Simulation summary

VS₃ (space group P2₁/m, no. 11)
functional: r²SCAN+D4
max. atomic moment: 1.07 Bohr magnetons
spontaneous magnetization: 0.00 T
magnetic energy difference ΔE = E_other − E_FM (lowest-energy other order): -35 meV per magnetic atom

NiGa₃₁Sb₂₄As₈ (space group Cm, no. 8)
functional: r²SCAN+rVV10
remark: the magnetic order is undecided
max. atomic moment: 0.87 Bohr magnetons
spontaneous magnetization: 0.01 T
abs(P(E_F)): 38 %
magnetic energy difference ΔE = E_other − E_FM (lowest-energy other order): 0.0 meV per magnetic atom

W2Ni3Si (space group P63/mmc)
functional: DFT-r2SCAN
remark: the magnetic order is undecided
max. atomic moment: 0.46 Bohr magnetons
spontaneous magnetization: 0.25 T
abs(P(E_F)): 14 %
magnetic energy difference ΔE = E_other − E_FM (lowest-energy other order): 0.0 meV per magnetic atom

Zr₈Ge₇TcO₃₂ (space group C2, no. 5)
functional: DFT-r2SCAN
max. atomic moment: 1.56 Bohr magnetons
spontaneous magnetization: 0.00 T
magnetic energy difference ΔE = E_other − E_FM (lowest-energy other order): -5 meV per magnetic atom

Sc₂Te (space group P4/nmm, no. 129)
functional: DFT-r2SCAN
remark: the magnetic order is undecided
max. atomic moment: 0.47 Bohr magnetons
spontaneous magnetization: 0.00 T
abs(P(E_F)): 0.00 %
magnetic energy difference ΔE = E_other − E_FM (lowest-energy other order): -3.6 meV per magnetic atom

double perovskite Ca₂CoTeO₆
functional: r²SCAN+U
max. atomic moment: 2.62 Bohr magnetons
spontaneous magnetization: 0.00 T
magnetic energy difference ΔE = E_other − E_FM (lowest-energy other order): -7 meV per magnetic atom
experimental value: ordered moment = 2.37 μB (for Co, 2.2 K, neutron powder diffraction)

Ba₂PrRuO₆ (space group C2/m, no. 12)
functional: r²SCAN+rVV10
remark: 4f moments left out
max. atomic moment: 1.59 Bohr magnetons
spontaneous magnetization: 0.00 T
magnetic energy difference ΔE = E_other − E_FM (lowest-energy other order): -39 meV per magnetic atom
experimental value: Ba2PrRuO6 (P21/c): ordered moment = 2.2 μB (for Pr, give or take 0.1, at 7 K, by neutron diffraction)

NaZn₂F₆ (space group P3̄1m, no. 162)
functional: DFT-r2SCAN
remark: the magnetic order is undecided
max. atomic moment: 0.17 Bohr magnetons
spontaneous magnetization: 0.10 T

CaCr(PO4)2 (space group C2/m)
functional: r²SCAN+U
remark: the magnetic order is undecided
max. atomic moment: 1.79 Bohr magnetons
spontaneous magnetization: 0.17 T
magnetic energy difference ΔE = E_other − E_FM (lowest-energy other order): 0.0 meV per magnetic atom

Ba(O₂)₂ (space group C2/c, no. 15)
functional: DFT-r2SCAN
remark: the magnetic order is undecided
max. atomic moment: 0.42 Bohr magnetons
spontaneous magnetization: 0.32 T
magnetic energy difference ΔE = E_other − E_FM (lowest-energy other order): 3 meV per magnetic atom

Mn₄Ta₂O₉ (space group P3̄c1, no. 165)
functional: r²SCAN+U
max. atomic moment: 4.22 Bohr magnetons
spontaneous magnetization: 0.00 T
magnetic energy difference ΔE = E_other − E_FM (lowest-energy other order): -40 meV per magnetic atom
experimental value: ordered moment = 4.8 μB (trigonal corundum-derived, for Mn, 1 K, powder neutron diffraction)

CoAuSn2 (space group P-3m1)
functional: r²SCAN+rVV10
remark: the magnetic order is undecided
max. atomic moment: 0.58 Bohr magnetons
spontaneous magnetization: 0.00 T
abs(P(E_F)): 0.00 %
magnetic energy difference ΔE = E_other − E_FM (lowest-energy other order): -3 meV per magnetic atom